Within HSE12s, a sheet of Mo2Se3Te (P2/m) (1 layer) is found to have a computed band gap of 1.8 eV. In the lab, Mo2Se3Te (alloy, P63/mmc) shows an optical gap of 1.42 eV (1 layer, photoluminescence peak).